Calculated properties

Compound & Space group & Method & Result & observed \\
\hline
ZrTa2B6 & P63/mmc & r2SCAN & ΔE$_f$ -0.81 eV/atom & - \\
SrNiAs & P$\bar{6}$m2 & r2SCAN & D$_{calc}$ 5.69 g cm⁻³; energy relative to the most stable decomposition products 11 meV per atom; cohesive energy E$_c$ 3.98 eV/atom; DOS at the Fermi level 0.62 per eV per atom & - \\
Mn$_5$(AsF$_6$)$_2$F$_{18}$ & P$\bar{1}$ & r2SCAN+U & energy required to liberate one F$_2$ molecule 2.15 eV per molecule; weight fraction released as F$_2$ in the first step 9.6 % & - \\
Sr$_2$MnMoO$_6$ & P2$_1$/c & r2SCAN+U & volume 12.8 A^3/atom & volume = 12.81 Å³/atom (diffraction) \\
Mn$_2$VF$_6$ & P$\bar{3}$1m & HSE06 & calculated band-gap energy 2.91 eV & - \\
potassium hexafluoronickelate & Fm$\bar{3}$m & r2SCAN+rVV10 & D$_{calc}$ 3.33 g cm⁻³; cohesive energy E$_c$ 3.87 eV/atom & - \\
K2InBi & Ibca & r2SCAN & volume 39.8 A^3/atom & - \\
ZnMnF$_5$ & C2/c & r2SCAN+U+rVV10 & largest atomic magnetic moment 3.23 Bohr magnetons; magnetization 0.00 T; energy by which FM order is favored over the best competing order -4 meV per magnetic atom & - \\
SrRe$_2$Ge$_2$ & I4/mmm & r2SCAN & ΔE$_f$ -0.08 eV/atom & - \\
Ca$_6$Ir$_2$Ge & I4/mcm & r2SCAN & ΔE$_f$ -0.41 eV/atom & - \\
SnIBr & Pnma & r2SCAN+rVV10 & D$_{calc}$ 5.38 g cm⁻³; energy relative to the most stable decomposition products 22 meV per atom; cohesive energy E$_c$ 2.80 eV/atom & - \\
molybdenum mononitride & P$\bar{6}$m2 & PBEsol & ΔE$_f$ -0.59 eV/atom & MoN (phase not stated): formation enthalpy = -17 kcal/mol \\
Co$_4$Cr$_{16}$O$_{39}$ & Pmm2 & r2SCAN+U & bulk modulus B$_0$ 233 GPa & - \\
LaAcFe2O6 & R-3 & r2SCAN+rVV10 & largest atomic magnetic moment 3.79 Bohr magnetons; magnetization 0.00 T; energy by which FM order is favored over the best competing order -336 meV per magnetic atom & - \\
WNiP$_2$ & P6$_3$/mmc & r2SCAN & bulk modulus B$_0$ 205 GPa & - \\
EuPd$_2$Ga & Cmcm & r2SCAN & D$_{calc}$ 9.24 g cm⁻³; energy relative to the most stable decomposition products 67 meV per atom; cohesive energy E$_c$ 4.05 eV/atom; DOS at the Fermi level 0.64 per eV per atom & - \\